1. Cu7LaO12 (Im-3): r2SCAN+U magnetization M 0.00 μB/atom
2. FeNiCuKrS4 (P-1): r2SCAN+rVV10 (remark: the magnetic order is undecided) magnetization M 0.07 μB/atom
3. Ru3O4 (C222_1): r2SCAN magnetization M 0.00 μB/atom
4. BiSnHgAgSr2 (P3m1): r2SCAN+rVV10 magnetization M 0.00 μB/atom
5. V4O10H (Aem2): HSE06 magnetization M 0.00 μB/atom
6. Ti4ON4 (I4/m): r2SCAN magnetization M 0.00 μB/atom
7. In2MgSrO5 (Pnma): r2SCAN magnetization M 0.00 μB/atom
8. Cs2GeSi (C2/c): r2SCAN magnetization M 0.00 μB/atom
9. Nb2ZrO5 (I-4m2): r2SCAN magnetization M 0.00 μB/atom
10. MoBi2O5 (Pca2_1): r2SCAN+rVV10 magnetization M 0.00 μB/atom
11. Be6BO6N (R3m): r2SCAN magnetization M 0.00 μB/atom
12. Cu2O5S (C2/c): r2SCAN+U magnetization M 0.00 μB/atom; vs observed: CuS0.5O2.5 (alloy, C2/m): saturation moment per atom 0.0575 μB (along b, 1.5 K, neutron diffraction)